Compound, Symmetry, Case, Method, Remark, Result, experimental value
CoPt3Cu3, Imm2, "+2.25% biaxial strain in the (001) plane, other dimensions held", GGA-PBE, -, density of states within about 0.2 eV of the Fermi level 1.173 states/eV per atom; spin polarisation near the Fermi level -42.53 %; largest spin moment on one atom 1.849 μB, -
NbS₄W, -, "nanosheet, +1% in-plane biaxial strain", GFN1-xTB (tight binding), -, "density of states within about 0.2 eV of the Fermi level 0.825 states/eV per atom; energy relative to the unstrained cell 2.195 meV/atom; mean in-plane stress, positive in tension 0.961 N/m", -
B2 ruthenium monoaluminide, -, uniaxial strain ε = -1% along [111], GGA-PBEsol, -, density of states within about 0.2 eV of the Fermi level 0.803 states/eV per atom; mean Fermi velocity 5.518 10⁵ m/s, -
Hf2Ti2C3N, R3m, at 3 GPa, GGA-PBE, -, density of states within about 0.2 eV of the Fermi level 0.184 states/eV per atom, -
orthorhombic CaNb₂O₆Pb, "Amm2, #38", -, SCAN, -, density of states within about 0.2 eV of the Fermi level 0.334 states/eV per atom, -
HfNb4N5, Immm, at 10 GPa, GGA-PBE, -, density of states within about 0.2 eV of the Fermi level 0.339 states/eV per atom, -
orthorhombic PdSn₄, "Ccce, #68", (100) in-plane biaxial strain of -0.75%, GGA-PBE, doubtful, density of states within about 0.2 eV of the Fermi level 0.339 states/eV per atom, -
Cu2InSb, P4/mmm, on the lattice of Ag2InSb, GGA-PBE, doubtful, density of states within about 0.2 eV of the Fermi level 0.448 states/eV per atom, -
Cu3Al5, Pm, -, LDA, -, density of states within about 0.2 eV of the Fermi level 0.297 states/eV per atom, -
orthorhombic MnNbZr, "Imma, #74", -, GGA-PBE, -, density of states within about 0.2 eV of the Fermi level 0.879 states/eV per atom; spin polarisation near the Fermi level 11.57 %; largest spin moment on one atom 0.512 μB, -
monoclinic AgAuPt₂, "P2/m, #10", +1.8% shear deformation between [010] and [001], GGA-PBEsol, -, density of states within about 0.2 eV of the Fermi level 0.493 states/eV per atom; energy relative to the unstrained cell 0.828 meV/atom; shear stress 0.939 GPa, -
CdHgTe2, R-3m, -, SCAN, -, density of states within about 0.2 eV of the Fermi level 0.526 states/eV per atom; mean Fermi velocity 6.670 10⁵ m/s, -
tetragonal elemental bismuth (Bi), "P4/nmm, #129", at 1.5 gigapascals, revPBE, -, density of states within about 0.2 eV of the Fermi level 0.575 states/eV per atom; mean Fermi velocity 13.26 10⁵ m/s, -
cubic GaLi₃, "Fm-3m, #225", uniaxial strain ε = +0.5% along [111], LDA, -, density of states within about 0.2 eV of the Fermi level 0.409 states/eV per atom; mean Fermi velocity 7.903 10⁵ m/s, -
Fe3CoB4, Pm, -1.2% uniaxial strain along [010], GGA-PBEsol, -, "density of states within about 0.2 eV of the Fermi level 0.689 states/eV per atom; spin polarisation near the Fermi level -73.05 %; largest spin moment on one atom 1.217 μB; energy relative to the unstrained cell 0.883 meV/atom; uniaxial stress, positive in tension -3.366 GPa", -
trigonal Ga₂Ge₂S₅, "P-3m1, #164", -, LDA, -, density of states within about 0.2 eV of the Fermi level 0.126 states/eV per atom, -
rhombohedral C₄GeSn₅, "R3m, #160", at 10 gigapascals, GGA-PBEsol, -, density of states within about 0.2 eV of the Fermi level 0.168 states/eV per atom, -
FeB-type manganese monoboride, "Pnma, #62", NSP calculation, r²SCAN, -, density of states within about 0.2 eV of the Fermi level 1.155 states/eV per atom, -
rhombohedral Co₄Rh, "R-3m, #166", -, WC, -, density of states within about 0.2 eV of the Fermi level 1.275 states/eV per atom; spin polarisation near the Fermi level -39.89 %; largest spin moment on one atom 1.763 μB, -
NiAs-type iron monoxide, -, -, GGA-PBEsol, -, density of states within about 0.2 eV of the Fermi level 0.785 states/eV per atom; mean Fermi velocity 1.882 10⁵ m/s; largest spin moment on one atom 3.346 μB, "FeO (Fm-3m): ordered moment 4.03 μB (for Fe, for the composition Fe₀.₉₉O, at 8 K, by neutron diffraction, on a powder)"
orthorhombic C₂InMgP₂, "Pmm2, #25", -, GGA-PBEsol, doubtful, density of states within about 0.2 eV of the Fermi level 0.288 states/eV per atom, -
epsilon-Ag₃Sn, -, (001) in-plane biaxial strain of +0.8%, GGA-PBEsol, "doubtful: the k-mesh, or the interpolation on it, may be too coarse", density of states within about 0.2 eV of the Fermi level 0.252 states/eV per atom, -
monoclinic NbO₂S₂Ta, "Cm, #8", -, LDA, -, density of states within about 0.2 eV of the Fermi level 0.440 states/eV per atom, -
rock-salt scandium(III) nitride, "Fm-3m, #225", "uniaxially strained by -2.4% along [110], zero transverse strain", LDA, -, "density of states within about 0.2 eV of the Fermi level 0.038 states/eV per atom; energy relative to the unstrained cell 9.454 meV/atom; uniaxial stress, positive in tension -11.84 GPa", -
cubic CaO₆ScSrTc, "F-43m, #216", -, LAK, -, density of states within about 0.2 eV of the Fermi level 0.536 states/eV per atom, -
tetragonal AlGaTi₂, "P4/mmm, #123", -, r²SCAN, -, density of states within about 0.2 eV of the Fermi level 0.715 states/eV per atom; mean Fermi velocity 4.020 10⁵ m/s, -
tetragonal FeMgO₂, "P4/mmm, #123", -, LDA, -, density of states within about 0.2 eV of the Fermi level 0.483 states/eV per atom; mean Fermi velocity 3.678 10⁵ m/s; spin polarisation near the Fermi level -59.72 %; largest spin moment on one atom 2.349 μB, -
cubic Ca₃In, "Fm-3m, #225", "+2% equibiaxial strain in (001), other strain components zero", SCAN, -, density of states within about 0.2 eV of the Fermi level 0.688 states/eV per atom; mean Fermi velocity 4.439 10⁵ m/s, -
hexagonal germanium(II) telluride (GeTe), "P6₃/mmc, #194", -, LDA, -, density of states within about 0.2 eV of the Fermi level 0.157 states/eV per atom; mean Fermi velocity 6.468 10⁵ m/s, -
β′-AgMg, -, -, PW91, -, density of states within about 0.2 eV of the Fermi level 0.287 states/eV per atom; mean Fermi velocity 12.64 10⁵ m/s, -
cubic AlZn, "Fd-3m, #227", in the LiAl lattice, GGA-PBE, -, density of states within about 0.2 eV of the Fermi level 0.348 states/eV per atom; mean Fermi velocity 13.40 10⁵ m/s, -
tetragonal Cu₃Li, "I4/mmm, #139", -, MS2, -, density of states within about 0.2 eV of the Fermi level 0.309 states/eV per atom; mean Fermi velocity 8.848 10⁵ m/s, -